When a two-dimensional crystal of In2SbBi is calculated with PBEsol (remark: doubtful), the mean density of states in a window of roughly ±0.4 eV centred on E_F is 0.270 states/eV per atom.
We ran mBJ on a neutral Sr-site vacancy in cubic SrF2 (24-atom cell) and found that its calculated largest spacing between adjacent energy levels near the Fermi level is 10.02 eV and its calculated energy separation between the highest filled and lowest empty states is 0.000 eV.
We ran r²SCAN+D3(BJ) on a two-dimensional crystal of tolbachite (CuCl2) (2 layers) and found that its calculated energy band gap is 0.74 eV.
We ran LDA on a (010) slab of InGaAlSb3 (Imm2) (4.4 Å film) (remark: doubtful: it includes the strain energy of another functional's geometry) and found that its γ_surf is 0.55 J/m2.
We ran MS2 on a two-dimensional crystal of BP (P63/mmc) (1 layer) and found that its IP is 5.21 eV.
We ran PET-OMat-S+D3(BJ) (machine-learned potential) on BiSb5Se3Te6 (Cm) and found that its lowest q = 0 optical phonon frequency ν_opt (minus sign if imaginary) is 40.54 cm-1.
We ran LDA on a (010) slab of Ge2STe (Cm) (4.0 Å film) and found that its E_vac − E_CBM is 4.24 eV.
When a (100) slab of orthorhombic ZnSiN2 (Pna21) (10.5 Å film) is calculated with r2SCAN, the calculated energy band gap is 2.42 eV.
When a neutral O-site vacancy (site 3 of 4) in LaYNb2O8 (C2) (24-atom cell) is calculated with PBE, the calculated largest spacing between adjacent energy levels near the Fermi level is 2.719 eV and the calculated energy separation between the highest filled and lowest empty states is 0.935 eV.
When a (100) slab of FeAlF5 (Immm) (3.6 Å film) is calculated with RPBE, the maximum site-projected spin moment is 3.506 μB.
We ran PBE on Mn3Ga (P-6m2) (remark: doubtful) and found that its mean density of states in a window of roughly ±0.4 eV centred on E_F is 1.021 states/eV per atom, its spin polarization near the Fermi level is -11.28 % and its maximum site-projected spin moment is 0.959 μB. Measurements on Mn3Ga (I4/mmm) find an ordered moment of 2 μB (powder, for Mn, neutron diffraction).
When a P-on-Se substitution (site 2 of 5) in Mo4Se5S3 (Cm) (10% P) is calculated with PBE+D3(BJ), the calculated largest spacing between adjacent energy levels near the Fermi level is 0.317 eV and the calculated energy separation between the highest filled and lowest empty states is 0.000 eV.
When a Ga-on-Zn substitution (site 4 of 4) in MgZn4O5 (R3m) (8.33% Ga) is calculated with PBE, the calculated largest spacing between adjacent energy levels near the Fermi level is 0.728 eV and the calculated energy separation between the highest filled and lowest empty states is 0.000 eV. In experiments on Zn0.8Mg0.2O (alloy, wurtzite, P63mc), the optical gap is 3.75 eV (film, 300 K, nominal composition, Mg fraction 0.1725 by EDX, Tauc plot of absorption).
We ran PBEsol on Cs2PbSnBr6 (Fm-3m) and found that its enthalpy of formation is -1.39 eV/atom.
We ran PBEsol on a film, in (010) orientation, of PbBi (about 13 Å thick (on the ordered crystal's own axes), with In for the outermost Pb) and found that its mean density of states in a window of roughly ±0.2 eV centred on E_F is 0.529 states/eV per atom.
We ran PBEsol on a neutral N vacancy (site 4 of 6) in InGa4AlN6 (P3m1) (36-atom cell) and found that its average outward breathing displacement of the defect's nearest neighbours is -0.051 Å and its maximum host-atom displacement is 0.109 Å.
We ran PET-OMat-S (machine-learned potential) on Sb4S3Te3 (C2/m) (remark: doubtful: it relaxed to a cell whose proportions differ from the given one's by over 8%; without LO-TO splitting) and found that its top zone-centre optical mode is 240 cm-1.
When a two-dimensional crystal of TiIrBr6 (C2) (1 layer) is calculated with LDA, the E_vac − E_CBM is 4.94 eV.
When a Ge-on-Si substitution (site 2 of 2) in α-Si3N4 (1 in 12) is calculated with PBEsol, the a-axis length is 7.842 Å, the lattice constant c is 5.675 Å, the average bond length at the dopant site (4 nearest neighbors) is 1.834 Å and the change in average atomic volume is 1.536 %.
We ran PBE on a (111) slab of L12 PdCu3 (Pm-3m) (4.2 Å film) (remark: doubtful: it includes the strain energy of another functional's geometry) and found that its γ_surf is 1.31 J/m2.
We ran PBEsol on Cd substituting for In (site 3 of 3) in In3AlPAs3 (P3m1) (1 in 12) and found that its a-axis length is 4.172 Å, its lattice constant c is 13.83 Å, its average bond length at the dopant site (4 nearest neighbors) is 2.556 Å and its change in average atomic volume is -0.267 %.
When Co3Fe2NiP4 (Pmm2) is calculated with PBE, the mean density of states in a window of roughly ±0.4 eV centred on E_F is 0.593 states/eV per atom, the spin polarization near the Fermi level is -42.79 % and the maximum site-projected spin moment is 1.105 μB.
When a (010) slab of PdNiGe2 (Pmc21) (6.0 Å film) is calculated with PBEsol, the mean distance to the closest neighbouring atom is 2.410 Å, the film thickness (nucleus to nucleus) is 4.735 Å and the minimum interatomic distance is 2.397 Å.
When CdZnO2 (P3m1) is calculated with PBE, the cell volume per atom is 14.6 Å³/atom.